| Crystal | Symmetry | Case | Method | Remark | Result | lab value |
|---|---|---|---|---|---|---|
| orthorhombic SnGePbSiO8 | Imm2 | - | DFT-HSE06 | - | calculated band gap 2.2 eV | - |
| RhCoPt2 | C2/m | - | DFT-PBEsol | - | magnetization M 0.7 μ_B/atom | - |
| Mo4SeTe7 | Pm | +1.5% biaxial strain in the (001) plane | rev-vdW-DF2 | doubtful | orientationally averaged effective hole mass (harmonic average) 1.624 m0; strain energy per atom 5.081 meV/atom | - |
| rhombohedral Mo2RhCoAl4 intermetallic | R-3m | under an applied pressure of 12 GPa | LAK | - | density of states N(E) averaged over approximately EF ± 0.2 eV 0.703 states/eV per atom; spin polarisation near the Fermi level -74.48 %; largest atomic spin magnetic moment 1.682 μB | - |
| bcc potassium | - | - | DFT-PBE | - | ρ_calc 0.904 g/cm³ | density = 0.862 g/cm³ (at STP) |
| trigonal ScGe2SbTe5 | P3m1 | biaxially strained by +1.5% in the (0001) plane | DFT-r2SCAN | - | calculated lowest direct bandgap 0.356 eV | - |
| cubic titanium disilicide | Fm-3m | - | DFT-PBE | doubtful: it includes the strain energy of another functional's geometry | relative energy E_rel (reference: Fddd structure) 699.9 meV/atom | - |
| GeSi5C6 | P3m1 | - | DFT-PBE | - | C33 510.8 GPa; C44 152.7 GPa | - |
| tetradymite-type Sb2SeTe2 | - | biaxially strained by -2% in the (0001) plane | PBE+D3(BJ) | - | lowest q = 0 optical phonon frequency ν_opt (minus sign if imaginary) 49.43 1/cm | - |
| tetragonal HfZrPbSrO6 | I-4 | - | DFT-PBEsol | doubtful | orientationally averaged effective hole mass (harmonic average) 1.661 m0 | - |
| orthorhombic silicon carbide | Imm2 | - | DFT-PBE | - | V/N 11 Å³ per atom | SiC (R3m): volume = 10.33 Å³/atom (diffraction) |
| tetragonal rubidium potassium niobium oxide RbKNb2O6 | P4/mmm | [001] axis strained uniaxially by -0.8% | TPSS | doubtful | orientationally averaged effective hole mass (harmonic average) 1.434 m0 | - |